Calculated properties

Task: estimate the DFT-PBE result for a substitutional As impurity at the Si site (site 2 of 2) in monoclinic Ge6Si (space group Cm) (site fraction 1/6) (remark: doubtful).
Answer: ΔE_sub 0.15 eV

Q: What does DFT-PBE give for a substitutional Se impurity at the S site (next to 2 Hf and 1 Te) in a sheet of ordered HfTe1.5S1.5 (site fraction 1/12)?
A: The a-axis length is 3.764 Å, the b-axis lattice constant is 5.487 Å, the distance between the outermost atomic planes is 6.859 Å, the avg. dopant–NN distance (3 neighbors) is 2.709 Å and the change in the in-plane area per atom is 0.641 %.

Q: What does rev-vdW-DF2 give for a substitutional As impurity at the Se site (site 3 of 3) in trigonal TiMo3Se3Te5 (space group P3m1) (site fraction 1/9)?
A: The electronic DOS in a window of about ±0.4 eV centered on the Fermi energy is 0.379 states/eV per atom.

Task: estimate the DFT (LDA) result for a substitutional As impurity at the Ge site in tetragonal ordered Si1.5Ge0.5C (space group I-4m2) (site fraction 1/5).
Answer: electronic DOS in a window of about ±0.4 eV centered on the Fermi energy 0.156 states/eV per atom

Q: What does DFT-PBEsol give for a (11-20)-oriented surface of trigonal GePbCSn (space group P3m1) (d_slab = 6.1 Å)?
A: The average nearest-neighbour interatomic distance is 2.191 Å, the separation of the film's two opposite outermost atomic planes is 4.715 Å and the minimum nearest-neighbour distance is 1.322 Å.

Task: estimate the r²SCAN+D4 result for a freestanding sheet of rhombohedral MgAl2S4 (space group R-3m) (number of layers: 1).
Answer: calculated energy gap 2.59 eV
When MgAl2S4 (Pnma) is measured, the optical gap is 4.33 eV (at 13 K, by optical absorption, on a single crystal).

Task: estimate the DFT-PBEsol result for monoclinic MgCd4HgSe3S3 (space group Cm).
Answer: me* 0.08 m_e

Q: What does DFT-r2SCAN give for a (100)-oriented surface of monoclinic AgPt3Au2 (space group C2) (d_slab = 4.6 Å)?
A: The workfunction is 5.38 eV.

Task: estimate the DFT-PBEsol result for a (001)-oriented surface of cubic Na3PS4 (space group I-43m) (d_slab = 10.4 Å).
Answer: ionization energy 5.75 eV

Q: What does DFT-PBE give for a (110)-oriented surface of zincblende BP (space group F-43m) (d_slab = 9.6 Å)?
A: The electron affinity χ is 5.07 eV.

Task: estimate the PBEsol+D3 result for orthorhombic MgSn3O4 (space group Amm2).
Answer: calculated lowest direct band-gap energy E_dir 1.760 eV

Task: estimate the DFT-PBE result for neutral interstitial H in orthorhombic RuZnB4 (space group Pmm2) (24-atom supercell, referenced to the pure elements).
Answer: ΔEf 0.60 eV

Task: estimate the DFT-PBE result for orthorhombic SbAsTa2O8 (space group Pnn2) (remark: doubtful).
Answer: me* 1.23 m_e

Q: What does DFT-PBEsol give for a (100)-oriented surface of tetragonal Be3Ni (space group I4/mmm) (d_slab = 9.4 Å)?
A: The electronic DOS in a window of about ±0.2 eV centered on the Fermi energy is 0.296 states/eV per atom.

Q: What does HSE06@PBE give for a (11-20)-oriented surface of hexagonal KMgAs (space group P63mc) (d_slab = 6.7 Å)?
A: The ionization energy is 4.19 eV.

Task: estimate the MACE-MPA-0 (machine-learned potential) result for orthorhombic ordered In0.5Ga0.25Al0.25Sb0.375As0.625 (space group Amm2).
Answer: Voigt–Reuss–Hill shear modulus 22.99 GPa, E_Hill 59.98 GPa, highest zone-center phonon frequency of the computed cell 305.5 cm^-1 and mixing energy relative to In2GaAlSb4 and In2GaAlAs4 in the Pmm2 structure 16.23 meV/atom

Q: What does DFT-PBEsol give for cubic PdAsSe (space group P213)?
A: The electronic DOS in a window of about ±0.4 eV centered on the Fermi energy is 0.435 states/eV per atom.

Task: estimate the DFT (LDA) result for a (001)-oriented surface of tetragonal MgFe2O3 (space group I4/mmm) (d_slab = 6.4 Å) (remark: doubtful: it includes the strain energy of another functional's geometry).
Answer: surface energy σ 1.48 J/m²

Task: estimate the rev-vdW-DF2 result for a neutral Te interstitial in WCrTe4 (space group P-6m2) (24-atom cell).
Answer: electronic DOS in a window of about ±0.4 eV centered on the Fermi energy 0.322 states/eV per atom, spin polarisation of the electronic states near the Fermi level 14.50 %, net spin magnetisation per cell 1.985 μ_B and largest local spin magnetic moment μ_spin 2.123 μ_B

Q: What does DFT-r2SCAN give for neutral antisite In on the P sublattice (site 3 of 5) in rhombohedral ordered In0.2Ga0.6Al0.2P (space group R3m) (40-atom host supercell) (remark: doubtful)?
A: The net spin magnetisation per cell is 0.222 μ_B and the largest local spin magnetic moment μ_spin is 0.018 μ_B.

Q: What does WC give for a (010)-oriented surface of monoclinic ordered Li2Si0.5Ge0.5O3 (space group Cm) (d_slab = 14.2 Å)?
A: The ionization energy is 5.96 eV.

Q: What does DFT (LDA) give for a (001)-oriented surface of TiN (d_slab = 18.9 Å)?
A: The workfunction is 3.32 eV.
As measured, TiN (Fm-3m) has a work function of 3.75 eV.

Task: estimate the DFT (LDA) result for a (0001)-oriented surface of rhombohedral Sc2O3 (space group R-3c) (d_slab = 4.7 Å) (remark: doubtful: it includes the strain energy of another functional's geometry).
Answer: surface energy σ 1.75 J/m²

Q: What does DFT-PBEsol give for a sheet of As (under +2% of biaxial strain in its plane)?
A: The ionization energy is 4.13 eV.

Task: estimate the DFT-PBE result for the (111) surface of L12 Ni3Pt (space group Pm-3m) (6.3 Å film).
Answer: workfunction 5.15 eV

Q: What does DFT-PBE give for a (111)-oriented surface of W (d_slab = 10.1 Å)?
A: The average nearest-neighbour interatomic distance is 2.611 Å, the separation of the film's two opposite outermost atomic planes is 8.633 Å and the minimum nearest-neighbour distance is 2.493 Å.

Task: estimate the PET-OMat-S (machine-learned potential) result for a substitutional Ga impurity at the Zn site (site 1 of 2) in rhombohedral ordered Mg0.5Zn0.5Te (space group R3m) (site fraction 1/8).
Answer: ΔE_sub 0.77 eV

Q: What does WC give for a substitutional Pb impurity at the Al site in orthorhombic ordered Ga0.75Al0.25As0.75Sb0.25 (space group Amm2) (site fraction 1/4)?
A: The calculated E_LUMO − E_HOMO is 0.000 eV.

Q: What does DFT-PBEsol give for fcc Co?
A: The total magnetic moment per atom is 1.61 μB/atom.
As measured, it has a saturation moment per atom of 1.8 μB (fcc).

Q: What does PET-OMAD-S+D3(BJ) (machine-learned potential) give for the (0001) surface of alpha-quartz GeO2 (space group P3221) (5.7 Å film)?
A: The surface energy σ is 1.93 J/m².

Q: What does DFT-PBEsol give for the (100) surface of rutile HfO2 (space group P42/mnm) (4.9 Å film)?
A: The calculated energy gap is 4.17 eV.
Experiment gives bulk HfO2 (phase not stated) a band gap of 6.0 eV.

Task: estimate the PET-OMAD-S (machine-learned potential) result for a substitutional Cl impurity at the Te site (site 3 of 3) in trigonal BiTe (space group P-3m1) (site fraction 1/18) (remark: doubtful: it includes the strain energy of another functional's geometry).
Answer: ΔE_sub -0.47 eV